Computed values

ordered In<sub>0.5</sub>Ga<sub>0.5</sub>N (No. 156), -3% axial strain along [0001] at fixed cross-section by r2SCAN meta-GGA → avg. NN distance r<sub>NN</sub> 1.977 angstrom, distance from gallium to the closest atom in its first coordination shell 1.902 angstrom, largest Ga–ligand distance in the first coordination shell 2.016 angstrom
ordered TlI<sub>0.5</sub>Cl<sub>0.5</sub> (No. 38) by r2SCAN+rVV10 → heat of formation -1.02 eV/atom
InVO4 (Cmcm) by DFT (PBEsol) → cell volume per atom 13.5 A^3/atom; vs measured: volume = 13.53 Å³/atom (diffraction)
MnPd2In (Fm-3m), -1.5% biaxial strain in the (001) plane by r2SCAN meta-GGA → magnetization M 1.11 μB per atom
ilmenite-type LiO<sub>3</sub>Ta by DFT-LDA (remark: doubtful: it includes the strain energy of another functional's geometry) → heat of formation -3.00 eV/atom; vs measured: LiO3Ta (rhombohedral, R3c): formation enthalpy = -1416 kJ/mol (powder, 298 K, oxide melt solution calorimetry with thermochemical cycle)
Cu<sub>8</sub>NbTaTi<sub>2</sub> (No. 12), +2% biaxial strain in (010), no Poisson relaxation by DFT (PBEsol) → lowest ω<sub>opt</sub>(Γ) (< 0 if imaginary) 80.30 cm⁻¹
Cd<sub>4</sub>S<sub>2</sub>Se<sub>3</sub>Zn (No. 160), +1% (0001) biaxial strain by r2SCAN+rVV10 → cell volume per atom 26.1 A^3/atom
Co<sub>4</sub>NiPt (No. 191), 12 GPa by DFT (PBEsol) → magnetization M 1.31 μB per atom